Simulation summary

At the r²SCAN+rVV10 level, SnSb2Te3 (P-3m1, no. 164) (remark: metallic, and in good metals electrons carry most of the heat) shows a B/G ratio of 4.10, a longitudinal sound velocity of 2.67 km s⁻¹, a shear-wave speed cs of 1.15 km s⁻¹, an average sound velocity of 1.29 km s⁻¹, a Debye temperature (ΘD) of 122 K and a minimum lattice thermal conductivity of 0.27 W/m·K. According to DFT (r2SCAN), SnAu2Pd9 (P4/mmm, no. 123) (remark: metallic, and in good metals electrons carry most of the heat) has a B/G ratio of 3.87, a longitudinal sound velocity of 4.25 km s⁻¹, a shear-wave speed cs of 1.86 km s⁻¹, an average sound velocity of 2.10 km s⁻¹, a Debye temperature (ΘD) of 250 K and a minimum lattice thermal conductivity of 0.71 W/m·K. According to DFT (r2SCAN), CoSbS3 (Pnma, no. 62) has a B/G ratio of 1.43, a longitudinal sound velocity of 4.43 km s⁻¹, a shear-wave speed cs of 2.67 km s⁻¹, an average sound velocity of 2.95 km s⁻¹, a Debye temperature (ΘD) of 330 K and a minimum lattice thermal conductivity of 0.77 W/m·K. At the DFT (r2SCAN) level, VSi2 (vanadium disilicide) (I4/mmm, no. 139) (remark: metallic, and in good metals electrons carry most of the heat) shows a B/G ratio of 1.36, a longitudinal sound velocity of 8.85 km s⁻¹, a shear-wave speed cs of 5.39 km s⁻¹, an average sound velocity of 5.96 km s⁻¹, a Debye temperature (ΘD) of 763 K and a minimum lattice thermal conductivity of 2.0 W/m·K. In experiments on VSi2 (P6222), the transverse speed of sound is 5.535 km/s (ultrasonic) and the Debye temperature is 665 K (calorimetric, low-temperature specific heat). In experiments on VSi2 (P6422), the longitudinal speed of sound is 8.76 km/s (by ultrasonic measurement). At the DFT (r2SCAN) level, Ba3SrGe2O8 (P-3m1) shows a B/G ratio of 2.64, a longitudinal sound velocity of 4.55 km s⁻¹, a shear-wave speed cs of 2.28 km s⁻¹, an average sound velocity of 2.56 km s⁻¹, a Debye temperature (ΘD) of 297 K and a minimum lattice thermal conductivity of 0.77 W/m·K. According to DFT (r2SCAN), La2Pt3AuGe4 (P-4m2) (remark: metallic, and in good metals electrons carry most of the heat) has a B/G ratio of 2.90, a longitudinal sound velocity of 4.08 km s⁻¹, a shear-wave speed cs of 1.98 km s⁻¹, an average sound velocity of 2.23 km s⁻¹, a Debye temperature (ΘD) of 245 K and a minimum lattice thermal conductivity of 0.61 W/m·K. According to DFT (r2SCAN), Ca3LaSi8 (P-4m2) (remark: metallic, and in good metals electrons carry most of the heat) has a B/G ratio of 1.55, a longitudinal sound velocity of 6.39 km s⁻¹, a shear-wave speed cs of 3.76 km s⁻¹, an average sound velocity of 4.17 km s⁻¹, a Debye temperature (ΘD) of 450 K and a minimum lattice thermal conductivity of 1.0 W/m·K. According to r²SCAN+rVV10, Tl2ZrS3 (P21/m) has a B/G ratio of 1.98, a longitudinal sound velocity of 3.11 km s⁻¹, a shear-wave speed cs of 1.71 km s⁻¹, an average sound velocity of 1.90 km s⁻¹, a Debye temperature (ΘD) of 193 K and a minimum lattice thermal conductivity of 0.42 W/m·K. According to r²SCAN+rVV10, AgCuGe2Te4 (Fmm2) (remark: metallic, and in good metals electrons carry most of the heat) has a B/G ratio of 2.49, a longitudinal sound velocity of 3.16 km s⁻¹, a shear-wave speed cs of 1.62 km s⁻¹, an average sound velocity of 1.81 km s⁻¹, a Debye temperature (ΘD) of 177 K and a minimum lattice thermal conductivity of 0.38 W/m·K. According to r²SCAN+rVV10, SiTe2 (silicon ditelluride) (I-42d, no. 122) has a B/G ratio of 1.71, a longitudinal sound velocity of 2.77 km s⁻¹, a shear-wave speed cs of 1.59 km s⁻¹, an average sound velocity of 1.77 km s⁻¹, a Debye temperature (ΘD) of 164 K and a minimum lattice thermal conductivity of 0.32 W/m·K. According to DFT (r2SCAN), Eu(BH4)2 (europium(II) borohydride) (Pbcn, no. 60) has a B/G ratio of 2.16, a longitudinal sound velocity of 3.55 km s⁻¹, a shear-wave speed cs of 1.90 km s⁻¹, an average sound velocity of 2.12 km s⁻¹, a Debye temperature (ΘD) of 297 K and a minimum lattice thermal conductivity of 0.91 W/m·K. According to DFT (r2SCAN), BeCd4S5 (I-4, no. 82) has a B/G ratio of 2.86, a longitudinal sound velocity of 4.63 km s⁻¹, a shear-wave speed cs of 2.26 km s⁻¹, an average sound velocity of 2.54 km s⁻¹, a Debye temperature (ΘD) of 267 K and a minimum lattice thermal conductivity of 0.64 W/m·K. According to DFT (r2SCAN), Ag2BiGaS4 (Pmn21) has a B/G ratio of 3.59, a longitudinal sound velocity of 3.45 km s⁻¹, a shear-wave speed cs of 1.56 km s⁻¹, an average sound velocity of 1.76 km s⁻¹, a Debye temperature (ΘD) of 181 K and a minimum lattice thermal conductivity of 0.44 W/m·K. According to r²SCAN+U, Ni4ZnO8 (R-3m, no. 166) has a B/G ratio of 1.95, a longitudinal sound velocity of 6.40 km s⁻¹, a shear-wave speed cs of 3.53 km s⁻¹, an average sound velocity of 3.93 km s⁻¹, a Debye temperature (ΘD) of 534 K and a minimum lattice thermal conductivity of 1.6 W/m·K. According to DFT (r2SCAN), IrBaSi3 (I4mm, no. 107) (remark: metallic, and in good metals electrons carry most of the heat) has a B/G ratio of 1.83, a longitudinal sound velocity of 5.07 km s⁻¹, a shear-wave speed cs of 2.85 km s⁻¹, an average sound velocity of 3.17 km s⁻¹, a Debye temperature (ΘD) of 351 K and a minimum lattice thermal conductivity of 0.83 W/m·K. According to DFT (r2SCAN), YCa2SrS4 (P2/m, no. 10) (remark: metallic, and in good metals electrons carry most of the heat) has a B/G ratio of 1.48, a longitudinal sound velocity of 6.11 km s⁻¹, a shear-wave speed cs of 3.64 km s⁻¹, an average sound velocity of 4.03 km s⁻¹, a Debye temperature (ΘD) of 419 K and a minimum lattice thermal conductivity of 0.91 W/m·K. At the DFT (r2SCAN) level, Rh2HfMg (Fm-3m, no. 225) (remark: metallic, and in good metals electrons carry most of the heat) shows a B/G ratio of 2.15, a longitudinal sound velocity of 5.10 km s⁻¹, a shear-wave speed cs of 2.73 km s⁻¹, an average sound velocity of 3.05 km s⁻¹, a Debye temperature (ΘD) of 362 K and a minimum lattice thermal conductivity of 0.93 W/m·K. According to r²SCAN+rVV10, C14H15ClO2 (P21, no. 4) has a B/G ratio of 2.09, a longitudinal sound velocity of 3.36 km s⁻¹, a shear-wave speed cs of 1.82 km s⁻¹, an average sound velocity of 2.03 km s⁻¹, a Debye temperature (ΘD) of 289 K and a minimum lattice thermal conductivity of 0.89 W/m·K. At the DFT (r2SCAN) level, SnAl3Ga2Ca5 (P-6m2, no. 187) (remark: metallic, and in good metals electrons carry most of the heat) shows a B/G ratio of 1.57, a longitudinal sound velocity of 5.14 km s⁻¹, a shear-wave speed cs of 3.02 km s⁻¹, an average sound velocity of 3.34 km s⁻¹, a Debye temperature (ΘD) of 343 K and a minimum lattice thermal conductivity of 0.74 W/m·K. At the DFT (r2SCAN) level, ZnPd4Sr2As3 (P-4m2, no. 115) (remark: metallic, and in good metals electrons carry most of the heat) shows a B/G ratio of 3.23, a longitudinal sound velocity of 4.20 km s⁻¹, a shear-wave speed cs of 1.96 km s⁻¹, an average sound velocity of 2.21 km s⁻¹, a Debye temperature (ΘD) of 244 K and a minimum lattice thermal conductivity of 0.62 W/m·K. At the DFT (r2SCAN) level, Sn2Ag3Ge3P6 (I-43m, no. 217) shows a B/G ratio of 1.91, a longitudinal sound velocity of 4.67 km s⁻¹, a shear-wave speed cs of 2.59 km s⁻¹, an average sound velocity of 2.89 km s⁻¹, a Debye temperature (ΘD) of 312 K and a minimum lattice thermal conductivity of 0.72 W/m·K. At the DFT (r2SCAN) level, CuNi7 (Fm-3m, no. 225) (remark: metallic, and in good metals electrons carry most of the heat) shows a B/G ratio of 2.23, a longitudinal sound velocity of 6.05 km s⁻¹, a shear-wave speed cs of 3.20 km s⁻¹, an average sound velocity of 3.58 km s⁻¹, a Debye temperature (ΘD) of 485 K and a minimum lattice thermal conductivity of 1.4 W/m·K. According to DFT (r2SCAN), MoNa3O3N (Pmn21, no. 31) has a B/G ratio of 2.70, a longitudinal sound velocity of 4.75 km s⁻¹, a shear-wave speed cs of 2.36 km s⁻¹, an average sound velocity of 2.65 km s⁻¹, a Debye temperature (ΘD) of 316 K and a minimum lattice thermal conductivity of 0.84 W/m·K. According to DFT (r2SCAN), AuCuHf4 (P4/mmm, no. 123) (remark: metallic, and in good metals electrons carry most of the heat) has a B/G ratio of 2.22, a longitudinal sound velocity of 3.92 km s⁻¹, a shear-wave speed cs of 2.08 km s⁻¹, an average sound velocity of 2.32 km s⁻¹, a Debye temperature (ΘD) of 257 K and a minimum lattice thermal conductivity of 0.62 W/m·K. At the r²SCAN+rVV10 level, ScCl3 (R-3) shows a B/G ratio of 1.77, a longitudinal sound velocity of 3.51 km s⁻¹, a shear-wave speed cs of 1.99 km s⁻¹, an average sound velocity of 2.21 km s⁻¹, a Debye temperature (ΘD) of 224 K and a minimum lattice thermal conductivity of 0.48 W/m·K. At the DFT (r2SCAN) level, Ga6NiMgCa2 (P-3m1, no. 164) (remark: metallic, and in good metals electrons carry most of the heat) shows a B/G ratio of 2.00, a longitudinal sound velocity of 4.63 km s⁻¹, a shear-wave speed cs of 2.54 km s⁻¹, an average sound velocity of 2.83 km s⁻¹, a Debye temperature (ΘD) of 312 K and a minimum lattice thermal conductivity of 0.74 W/m·K. At the r²SCAN+U level, Cr2F5 (chromium(II,III) fluoride) (C2/c, no. 15) shows a B/G ratio of 1.43, a longitudinal sound velocity of 5.00 km s⁻¹, a shear-wave speed cs of 3.00 km s⁻¹, an average sound velocity of 3.32 km s⁻¹, a Debye temperature (ΘD) of 423 K and a minimum lattice thermal conductivity of 1.1 W/m·K. According to DFT (r2SCAN), InSc2Se4 (Cmcm, no. 63) (remark: metallic, and in good metals electrons carry most of the heat) has a B/G ratio of 2.00, a longitudinal sound velocity of 4.33 km s⁻¹, a shear-wave speed cs of 2.37 km s⁻¹, an average sound velocity of 2.64 km s⁻¹, a Debye temperature (ΘD) of 274 K and a minimum lattice thermal conductivity of 0.61 W/m·K. According to r²SCAN+U, FeP3O11 (C2/c) has a B/G ratio of 0.81, a longitudinal sound velocity of 3.98 km s⁻¹, a shear-wave speed cs of 2.72 km s⁻¹, an average sound velocity of 2.96 km s⁻¹, a Debye temperature (ΘD) of 372 K and a minimum lattice thermal conductivity of 0.93 W/m·K. According to r²SCAN+rVV10, C6H8MnO4S2 (P21212) has a B/G ratio of 1.86, a longitudinal sound velocity of 4.47 km s⁻¹, a shear-wave speed cs of 2.50 km s⁻¹, an average sound velocity of 2.79 km s⁻¹, a Debye temperature (ΘD) of 386 K and a minimum lattice thermal conductivity of 1.1 W/m·K. According to DFT (r2SCAN), Ga2Cu4Ti3 (C2/m, no. 12) (remark: metallic, and in good metals electrons carry most of the heat) has a B/G ratio of 1.99, a longitudinal sound velocity of 5.65 km s⁻¹, a shear-wave speed cs of 3.10 km s⁻¹, an average sound velocity of 3.46 km s⁻¹, a Debye temperature (ΘD) of 428 K and a minimum lattice thermal conductivity of 1.1 W/m·K. At the DFT (r2SCAN) level, ZrHfGe2O8 (I-4m2, no. 119) shows a B/G ratio of 2.35, a longitudinal sound velocity of 7.28 km s⁻¹, a shear-wave speed cs of 3.79 km s⁻¹, an average sound velocity of 4.24 km s⁻¹, a Debye temperature (ΘD) of 556 K and a minimum lattice thermal conductivity of 1.6 W/m·K.